Simulation summary

Q: What does r²SCAN give for Li4BN2Cl (R-3m, #166)?
A: The formation energy per atom is -1.15 eV per atom.

Task: estimate the r2SCAN+rVV10 result for HgInSb (P6_3/mmc, #194).
Answer: formation energy per atom 0.11 eV per atom

Task: estimate the r²SCAN result for Y3Au3Sb4 (I-43d, #220).
Answer: formation energy per atom -0.93 eV per atom

Q: What does r2SCAN+U give for LaGaF6 (R-3, #148) (spin polarisation off)?
A: The formation energy per atom is -3.68 eV per atom.

Task: estimate the r²SCAN result for TiZnAl (Cmmm).
Answer: formation energy per atom -0.38 eV per atom

Q: What does r²SCAN give for KPt2B2 (I4/mmm, #139)?
A: The formation energy per atom is -0.11 eV per atom.

Q: What does r²SCAN give for Na2Al2SeS3 (Fmm2)?
A: The formation energy per atom is -1.33 eV per atom.

Task: estimate the GGA-PBEsol result for LiBe4 (P-3m1, #164).
Answer: formation energy per atom 0.11 eV per atom

Q: What does GGA-PBEsol give for LiScPt2 (Fm-3m, #225)?
A: The formation energy per atom is -0.93 eV per atom.

Q: What does rev-vdW-DF2 give for Sr2Bi2IBr (P4/nmm)?
A: The formation energy per atom is -1.32 eV per atom.

Task: estimate the r²SCAN result for La2C2I (C2/c, #15).
Answer: formation energy per atom -0.87 eV per atom

Task: estimate the r²SCAN result for ZrGaAlSi (I4/mmm, #139).
Answer: formation energy per atom -0.41 eV per atom

Task: estimate the r²SCAN result for Mg2Cu (Fddd, #70).
Answer: formation energy per atom -0.10 eV per atom
Experimentally, Mg2Cu (Fddd) has a formation enthalpy of -28.65 kJ/mol (calorimetry).

Q: What does GGA-PBEsol give for HfRu3C (Pm-3m, #221)?
A: The formation energy per atom is -0.39 eV per atom.

Q: What does r²SCAN give for Ca3N (P6_3/mcm, #193)?
A: The formation energy per atom is -0.65 eV per atom.

Task: estimate the r2SCAN+rVV10 result for KAuI2 (I4/mcm, #140).
Answer: formation energy per atom -0.82 eV per atom

Task: estimate the r²SCAN result for Li4PdH4 (P4/nmm).
Answer: formation energy per atom -0.46 eV per atom

Task: estimate the r²SCAN result for BaTe2O5 (P2/c, #13).
Answer: formation energy per atom -1.68 eV per atom

Q: What does r²SCAN give for Ba3CdIn2 (P-3m1)?
A: The formation energy per atom is -0.47 eV per atom.

Q: What does r²SCAN give for Ca2Pd2Al (Immm, #71)?
A: The formation energy per atom is -0.78 eV per atom.

Q: What does r²SCAN give for FrB3O5 (P2_12_12_1, #19)?
A: The formation energy per atom is -2.58 eV per atom.

Task: estimate the r2SCAN+rVV10 result for TaTe3 (P2_1/m, #11).
Answer: formation energy per atom -0.29 eV per atom

Q: What does r2SCAN+rVV10 give for Pt2SbTe2 (P6_3/mmc, #194)?
A: The formation energy per atom is -0.41 eV per atom.

Q: What does r²SCAN give for Ni2AlSi3 (C222_1, #20)?
A: The formation energy per atom is -0.42 eV per atom.